Calculated properties

## rhombohedral ZrGa2ZnN4 (R3m)
r2SCAN+rVV10 results
formation energy: -0.9 eV/atom

## ZrCuGe (P4/nmm)
r2SCAN results
formation energy: -0.6 eV/atom

## hexagonal In2CaP2 (P63/mmc)
r2SCAN results
theoretical Kane energy at the minimum direct band gap: 3.65 eV

## rhombohedral Ba2KNH2 (R-3m)
r2SCAN results
net spin moment: 0.0 Bohr magnetons per atom

## CoMnFe2O6 (R3)
r2SCAN+U results
mass per unit volume: 5.40 g/cc
ΔE vs. competing phases: 27 meV/atom

## cubic Rh3ScC (Pm-3m)
r2SCAN results
formation energy: -0.5 eV/atom

## orthorhombic CdHg2Te2I2 (I212121)
r2SCAN+rVV10 results
V/N: 36 Å³/atom

## tetragonal RbF2 (I4/mmm)
the Bethe-Salpeter equation (on r2SCAN's bands) results
lowest singlet exciton binding energy from the Bethe–Salpeter equation: 3.207 eV
E(S_1) − E(T_1): 1534.8 meV

## rhombohedral AgLi4H3 (R-3m)
vdW-DF3-opt2 results
V/N: 10 Å³/atom

## hexagonal PbHgSr (P63/mmc)
r2SCAN results
net spin moment: 0.0 Bohr magnetons per atom

## orthorhombic PbBr2 (lead bromide) (Pnnm)
r2SCAN results
electron effective mass for density of states calculations: 0.91 mₑ
smallest principal value of the conduction-band effective mass tensor: 0.32 mₑ
m*_e along the heaviest axis: 0.69 mₑ
splitting between the lowest and next conduction bands at the conduction band minimum: 0.17 eV
DOS effective mass m_d* for holes: 1.68 mₑ
lowest hole effective mass in any crystal direction: 0.87 mₑ

## trigonal MnPbTeI2 (P3m1)
r2SCAN+rVV10 results
CBM effective mass: 0.83 mₑ

## naphthalene (C10H8)
HSE06 results
theoretical E_g (direct): 3.98 eV
lab value: band gap 5.0 eV (lower end of the quoted range of measured gaps)

## CaSc2GaC (P4/mmm)
r2SCAN results
V/N: 20 Å³/atom

## hexagonal SrZnOS (strontium zinc oxysulfide) (P63mc)
r2SCAN with independent particles and r2SCAN's gap, where absorption reaches 1 per μm results
photon energy at which the absorption coefficient reaches 1 μm⁻¹: 3.15 eV

## monoclinic B2S3 (P21/c)
r2SCAN results
theoretical E_gap: 2.5 eV
lab value: B2S3 (phase not stated): band gap 3.7 eV

## LaBi2O3Cl3 (P21/m)
r2SCAN+D4 results
formation energy: -2.2 eV/atom

## monoclinic Mo2NaKO7 (P21)
r2SCAN+rVV10 results
V/N: 14 Å³/atom

## BaCo2Ge2O7 (Cmcm)
r2SCAN, quasi-harmonic to first order results
average linear CTE at 300 K (r2SCAN): -1.6 ×10⁻⁶ K⁻¹
average Grüneisen parameter at 300 K (r2SCAN): -0.19
r2SCAN thermal pressure coefficient at 300 K: -0.39 MPa/K
r2SCAN lattice thermal expansion coefficient (1/a)(da/dT) at 300 K: 6.5 ×10⁻⁶ K⁻¹
linear thermal expansion coefficient along the b axis at 300 K (r2SCAN): -30.2 ×10⁻⁶ K⁻¹
c-axis CTE at 300 K (r2SCAN): 18.9 ×10⁻⁶ K⁻¹

## orthorhombic Zn2NiLi6Ge3 (Imm2)
r2SCAN results
formation energy: -0.4 eV/atom

## rhombohedral AgCaF3 (R-3)
HSE06 results
theoretical E_g (direct): 4.28 eV

## rhombohedral USr2O4S (R-3m), temperature: 300
Boltzmann equation in PET-OMat, on a structure that the potential relaxed and DFT didn't results
mean lattice thermal conductivity κ_L at 300 K (BTE, machine learning potential): 2.87 W/m·K
κ_ph at 300 K along the most thermally conductive direction, from the BTE using a machine learning potential (MLP): 2.95 W/m·K
smallest principal value of the MLIP-based BTE lattice thermal conductivity tensor at 300 K: 2.71 W/m·K
ratio of maximum to minimum directional lattice thermal conductivity at 300 K from the Boltzmann transport equation with a machine learning interatomic potential: 1.09
average lattice thermal conductivity without isotope scattering at 300 K from the Boltzmann transport equation with a machine-learned interatomic potential: 2.88 W/m·K
average phonon linewidth-to-frequency ratio at 300 K from the Boltzmann transport equation with a machine-learned interatomic potential: 3.6 %

## rhombohedral CaLi2Na2P2 (R-3m)
r2SCAN+rVV10 results
mass per unit volume: 1.99 g/cc
ΔE vs. competing phases: 27 meV/atom
cohesive energy (E_coh): 2.94 eV/atom

## monoclinic PbBO2F (P21)
r2SCAN results
static relative permittivity: 22